Task: estimate the PBEsol result for AgLu2Tl (space group Fm-3m, No. 225) (under 1.5 GPa pressure).
Answer: electronic DOS in a window of about ±0.2 eV centered on the Fermi energy 0.687 states/eV per atom and Fermi-surface average of vF 3.027 10⁵ m/s

Q: What does bond-order (force field) give for CdTe2Zn (space group Pmm2, No. 25) (biaxially strained by +1.5% in the (001) plane)?
A: The volume per atom is 31 A^3/atom.

Task: estimate the PBE result for Sr2CrVO6 (space group P4/mmm) (P4/mmm order with 33% unlike pairs).
Answer: volume per atom 12 A^3/atom

Task: estimate the revTPSS result for hexagonal FeSe (space group P63/mmc, No. 194) ((0001) in-plane biaxial strain of +1.5%, no out-of-plane cell relaxation).
Answer: electronic DOS in a window of about ±0.2 eV centered on the Fermi energy 0.986 states/eV per atom, Fermi-surface average of vF 3.179 10⁵ m/s, spin polarization near EF -42.64 % and maximum site-projected spin moment 2.547 μB

Task: estimate the PET-OMAD-S (machine-learned potential) result for Hf4S5Se3 (space group Cm, No. 8) (Cm atomic arrangement with 50% mixed pairs) (remark: doubtful: it includes the strain energy of another functional's geometry).
Answer: heat of formation -1.5 eV per atom

Task: estimate the r²SCAN result for Li4CrF7 (space group F-43m).
Answer: magnetization M 0.2 μB/atom

Q: What does rVV10 give for OZn (space group P4/mmm, No. 123) (biaxially strained by -1.2% in the (001) plane)?
A: The volume per atom is 14 A^3/atom.
Experimentally, unstrained OZn (P63mc) has a volume of 11.80 Å³/atom (diffraction).

Q: What does PBEsol give for Co2GaLiO4 (space group C2/m, No. 12) (biaxially strained by +1% in the (001) plane)?
A: The length of lattice vector a is 11.11 angstrom, the unit-cell edge length b is 2.855 angstrom, the cell parameter along the c axis is 5.022 angstrom, the density ρ is 5.629 g/cm3, the average nearest-neighbor distance is 1.938 angstrom and the minimum distance from Li to its nearest neighbors is 2.023 angstrom.

Task: estimate the PBEsol result for HfZrTi2N4 (space group Pmmm) (+0.8% biaxial strain in the (010) plane) (remark: without LO-TO splitting).
Answer: top zone-centre optical mode 603 cm^-1

Q: What does PBEsol give for NbO4Y (space group I-4m2, No. 119) (-1% uniaxial strain parallel to [110])?
A: The mean transverse strain ε_trans is 0.423 %.

Q: What does PBEsol give for Ge2Y (space group P6/mmm, No. 191)?
A: The heat of formation is -0.6 eV per atom.

Q: What does PW91 give for InTe (space group R3m, No. 160)?
A: The calculated minimum direct energy gap is 0.201 eV.
Measurements on InTe (I4/mcm) find a band gap of 0.22 eV (polycrystal, optical absorption).